Q: What does DFT-r2SCAN give for OsNd2NaO6 [#14] (remark: without LO-TO splitting)?
A: The highest zone-center phonon is 706 cm-1.

Task: estimate the DFT-r2SCAN result for Cu6NbVSe8 [P-42m] (remark: without LO-TO splitting).
Answer: highest zone-center phonon 352 cm-1

Q: What does r2SCAN+rVV10 give for K3BS3 [#14] (remark: without LO-TO splitting)?
A: The highest zone-center phonon is 833 cm-1.

Q: What does DFT-r2SCAN give for MgCaF4 [#15] (remark: without LO-TO splitting)?
A: The highest zone-center phonon is 499 cm-1.

Q: What does DFT-r2SCAN give for Mn2PrSi2 [#139] (remark: without LO-TO splitting)?
A: The highest zone-center phonon is 345 cm-1.

Q: What does r2SCAN+U+rVV10 give for MnS2O8 [#12] (remark: without LO-TO splitting)?
A: The highest zone-center phonon is 1345 cm-1.

Task: estimate the DFT-r2SCAN result for fluorite PuO2 (remark: without LO-TO splitting).
Answer: highest zone-center phonon 461 cm-1
Measurements on PuO2 (Fm-3m) find a highest zone-centre phonon of 478 cm⁻¹ (fluorite, ceramic, 298 K, micro-Raman spectroscopy).

Q: What does r2SCAN+rVV10 give for PtTe2S6 [#12] (remark: without LO-TO splitting)?
A: The highest zone-center phonon is 352 cm-1.

Q: What does DFT-r2SCAN give for Cu2GeS3 [Cmc21] (remark: without LO-TO splitting)?
A: The highest zone-center phonon is 404 cm-1.

Q: What does r2SCAN+rVV10 give for C4H5FO2 [#14] (remark: without LO-TO splitting)?
A: The highest zone-center phonon is 3397 cm-1.

Task: estimate the DFT-r2SCAN result for ZnAs2O4 [P42/mbc] (remark: without LO-TO splitting).
Answer: highest zone-center phonon 815 cm-1
When ZnAs2O4 (monoclinic leiteite, P21/c) is measured, the highest zone-centre phonon is 807 cm⁻¹ (single crystal, polarised Raman microscopy).

Q: What does r2SCAN+U give for Ti3Na2Cl8 [#12] (remark: without LO-TO splitting)?
A: The highest zone-center phonon is 278 cm-1.

Q: What does r2SCAN+U give for NiCa4O6 [#167] (remark: without LO-TO splitting)?
A: The highest zone-center phonon is 579 cm-1.

Q: What does DFT-r2SCAN give for ScAgSe2 [#164] (remark: without LO-TO splitting)?
A: The highest zone-center phonon is 266 cm-1.

Task: estimate the DFT-r2SCAN result for BiBaO2F [#11] (remark: without LO-TO splitting).
Answer: highest zone-center phonon 608 cm-1

Q: What does r2SCAN+U give for elpasolite CrNaK2F6 (remark: has imaginary modes; without LO-TO splitting)?
A: The highest zone-center phonon is 564 cm-1.